Lu1 P2 Ta1 [P63/mmc, no. 194], (10-11) facet
functional: r²SCAN
work function: 3.79 eV

OsTe2 [Pnnm], temperature: 300, bands: hse06, carriers: electrons, doping: 19
functional: strained cells' levels (r2SCAN, without spin-orbit coupling)
conduction-band deformation potential: 2.5 eV

Cr11 Cs2 Rb8 Te16 [Cm, no. 8]
functional: r²SCAN
ρ: 4.38 g/cm^3
energy relative to competing phases: 34 meV per atom
energy of cohesion: 2.95 eV/atom

B4 Re1 Sc1 [Pbam, no. 55]
functional: r²SCAN
formation energy per atom: -0.63 eV/atom

Mo1 S4 W1 [P-6m2, no. 187], carriers: holes
functional: PBEsol, with HSE06's band energies
acoustic-phonon contribution to the hole resistivity, to the nearest 5%: 60 %
hole density-of-states effective mass (HSE06 bands): 0.68 m_0

Au1 Cu1 Ga1 In1 Te4 [I-4, no. 82]
functional: HSE06
cell volume per atom: 30.2 A^3/atom

Mg1 Pb4 Se5 [I4, no. 79], temperature: 600, bands: hse06, carriers: electrons, doping: 19
functional: strained cells' levels (r2SCAN, without spin-orbit coupling)
conduction-band deformation potential: 1.3 eV

TlAgAlF7 [Imma]
functional: r2SCAN+rVV10
cell volume per atom: 15.7 A^3/atom

BaZn2Sb2 [P-3m1]
functional: HSE06
remark: without spin-orbit coupling
calculated electronic band gap: 0.20 eV

GeS (germanium monosulfide) [R-3m, no. 166]
functional: r2SCAN+rVV10
cell volume per atom: 21.3 A^3/atom
expt.: GeS (Pnma): volume 20.48 Å³/atom (diffraction)

C4 Nb3 Ta1 [Pm-3m, no. 221], spin-orbit: if heavy
functional: derived from Eliashberg theory (on r2SCAN's linear response, with PBEsol's spin-orbit correction)
clean-limit depairing current density: 211 MA/cm²

Pb1 S3 Se1 Sr3 [Pm-3m, no. 221]
functional: G₀W₀@r2SCAN, with spin-orbit coupling where it matters, at 300 K
DOS mass of holes m_dh from G0W0 quasiparticle bands: 0.18 m_0

mullite-type BiMn2O5
functional: r2SCAN+U
total magnetic moment per atom: 0.00 Bohr magnetons per atom

Ga5 Rh5 Sb1 [P3m1, no. 156], spin-orbit: if heavy
functional: Ziman's formula (on r2SCAN's electron-phonon coupling, with PBEsol's spin-orbit correction)
temperature coefficient of the phonon-limited resistivity at 300 K (r2SCAN, with any spin-orbit correction): 0.354 % per K

K2Hg2Sb2Te5S [Pmn21]
functional: r2SCANh
cell volume per atom: 36.8 A^3/atom

Y2BiO2 [I4/mmm]
functional: r²SCAN
total magnetic moment per atom: 0.00 Bohr magnetons per atom

Tc1 Ti2 V1 [Fm-3m, no. 225], (311) facet
functional: r²SCAN
surface energy γ: 2.48 J m⁻²

Cd1 Sb1 Te1 Y1 [P3m1, no. 156], temperature: 900, bands: hse06, carriers: holes, doping: 19
functional: AMSET without the carriers' screening of phonons (r2SCAN's bands fitted to HSE06's, with spin-orbit coupling)
Seebeck coefficient calculated with AMSET at 900 K and a hole concentration of 10¹⁹ cm⁻³: 347 μV K⁻¹
peak thermoelectric power factor (PF) for holes calculated with AMSET at 900 K: 16.0 μW/(cm K²)
p-type PF_max (AMSET, best axis, 900 K): 17.4 μW/(cm K²)
ratio of the maximum p-type power factor along the best axis to the worst-axis power factor at the same carrier concentration (AMSET, 900 K): 1.3
peak p-type ZT at 900 K with an assumed lattice thermal conductivity: 0.73

Fe1 Mo2 O4 [I41/amd, no. 141]
functional: r2SCAN+U
remark: the magnetic order is undecided
total magnetic moment per atom: 0.00 Bohr magnetons per atom

FeS2O6 (iron(II) dithionate) [P-1, no. 2]
functional: r2SCAN+U
formation energy per atom: -1.44 eV/atom

ScNiZn [Cmcm], (001) surface, no spin
functional: r²SCAN
work function: 4.08 eV

C2 Ta3 [R-3m, no. 166]
functional: r2SCAN+rVV10
ρ: 14.90 g/cm^3
energy relative to competing phases: 3 meV per atom
energy of cohesion: 8.82 eV/atom
DOS at E_F: 0.24 per eV per atom

Cu2 Nb3 Ti2 [I4/mmm, no. 139], (107) facet
functional: r²SCAN
work function: 4.38 eV

Co3 Pt1 Si4 [R3, no. 146]
functional: r²SCAN
cell volume per atom: 11.5 A^3/atom

F1 O4 Tb3 [C2/m, no. 12]
functional: r²SCAN
cell volume per atom: 13.7 A^3/atom

B2 Cr1 O6 Sc1 [R-3, no. 148]
functional: r²SCAN
cell volume per atom: 9.3 A^3/atom

Er1 Nb1 Ru2 [Fm-3m, no. 225]
functional: HSE06
remark: 4f levels left out
calculated electronic band gap: 0.00 eV

Al3 B16 Dy4 Mg1 [Pmm2, no. 25]
functional: phonons alone in r2SCAN, at 300 K
mean free path of conduction electrons at 300 K with the r2SCAN meta-GGA: 21.1 nm

Al2 Hg1 P4 Si1 [I-42m, no. 121]
functional: HSE06
calculated electronic band gap: 2.40 eV

Fe2WO5 [Cc]
functional: r2SCAN+U
total magnetic moment per atom: 0.00 Bohr magnetons per atom

Nb1 O6 Ti1 Y1 [P21/c, no. 14]
functional: r²SCAN
calculated E_g^dir: 3.77 eV

WC-type TaC [P-6m2]
functional: r²SCAN
calculated electronic band gap: 0.00 eV